First-principles data

1. Y5Ni4 (Immm): r2SCAN maximum local magnetic moment 0.12 μ_B, saturation magnetisation μ_0M_s 0.03 T, magnitude of the spin polarization at the Fermi level 1 %, energy of the lowest non-ferromagnetic order relative to the ferromagnetic state 11 meV per magnetic atom
2. KCoN (Pnma): r2SCAN maximum local magnetic moment 1.98 μ_B, saturation magnetisation μ_0M_s 0.00 T, energy of the lowest non-ferromagnetic order relative to the ferromagnetic state -19 meV per magnetic atom
3. ZnFe3O4 (No. 15): PBE+U maximum local magnetic moment 3.36 μ_B, saturation magnetisation μ_0M_s 0.00 T, energy of the lowest non-ferromagnetic order relative to the ferromagnetic state -67 meV per magnetic atom
4. MnAlAs2 (No. 122): r2SCAN maximum local magnetic moment 3.91 μ_B, saturation magnetisation μ_0M_s 0.50 T, magnitude of the spin polarization at the Fermi level 100 %, energy of the lowest non-ferromagnetic order relative to the ferromagnetic state 67 meV per magnetic atom
5. Cr (No. 229): PBE maximum local magnetic moment 1.02 μ_B, saturation magnetisation μ_0M_s 0.00 T, magnitude of the spin polarization at the Fermi level 0.0 %, energy of the lowest non-ferromagnetic order relative to the ferromagnetic state -13 meV per magnetic atom; vs experimental value: ordered moment 0.4 μB (for Cr, bulk)
6. L21 Co2NbAl: r2SCAN maximum local magnetic moment 1.20 μ_B, saturation magnetisation μ_0M_s 0.45 T, magnitude of the spin polarization at the Fermi level 100 %, energy of the lowest non-ferromagnetic order relative to the ferromagnetic state 120 meV per magnetic atom; vs experimental value: ordered moment 0.67 μB (for Co), saturation moment per atom 0.3375 μB
7. CoCr2Br6 (No. 34): r²SCAN+U+rVV10 maximum local magnetic moment 3.58 μ_B, saturation magnetisation μ_0M_s 0.26 T, energy of the lowest non-ferromagnetic order relative to the ferromagnetic state -19.5 meV per magnetic atom
8. KMnF4 (No. 148): r²SCAN+U maximum local magnetic moment 3.24 μ_B, saturation magnetisation μ_0M_s 0.51 T, energy of the lowest non-ferromagnetic order relative to the ferromagnetic state 21 meV per magnetic atom; vs experimental value: KMnF4 (phase not stated): ordered moment 3.06 μB (for Mn, 1.6 K, neutron powder diffraction)
9. CuFeCl6 (No. 146): r²SCAN+U maximum local magnetic moment 4.04 μ_B, saturation magnetisation μ_0M_s 0.00 T, energy of the lowest non-ferromagnetic order relative to the ferromagnetic state -1 meV per magnetic atom
10. Na6PdI8 (No. 225): r2SCAN maximum local magnetic moment 1.02 μ_B, saturation magnetisation μ_0M_s 0.00 T, energy of the lowest non-ferromagnetic order relative to the ferromagnetic state -15.2 meV per magnetic atom
11. MnAg9O2 (No. 164): r2SCAN maximum local magnetic moment 2.92 μ_B, saturation magnetisation μ_0M_s 0.00 T, magnitude of the spin polarization at the Fermi level 0.0 %, energy of the lowest non-ferromagnetic order relative to the ferromagnetic state -47 meV per magnetic atom
12. Cu3Ti2F14 (No. 2): r²SCAN+U (remark: the magnetic order is undecided) maximum local magnetic moment 0.75 μ_B, saturation magnetisation μ_0M_s 0.04 T
13. MnFeF5 (No. 85): r²SCAN+U maximum local magnetic moment 4.08 μ_B, saturation magnetisation μ_0M_s 0.00 T, energy of the lowest non-ferromagnetic order relative to the ferromagnetic state -101.8 meV per magnetic atom
14. Mn3CoNi2Sb3 (No. 156): r2SCAN maximum local magnetic moment 3.86 μ_B, saturation magnetisation μ_0M_s 0.86 T, magnitude of the spin polarization at the Fermi level 62 %, energy of the lowest non-ferromagnetic order relative to the ferromagnetic state 30 meV per magnetic atom
15. CoMnO2 (No. 166): r²SCAN+U maximum local magnetic moment 4.22 μ_B, saturation magnetisation μ_0M_s 0.00 T, energy of the lowest non-ferromagnetic order relative to the ferromagnetic state -65 meV per magnetic atom
16. GdCo2Si2 (No. 139): r2SCAN maximum local magnetic moment 7.11 μ_B, saturation magnetisation μ_0M_s 0.00 T, magnitude of the spin polarization at the Fermi level 0.0 %, energy of the lowest non-ferromagnetic order relative to the ferromagnetic state -31.5 meV per magnetic atom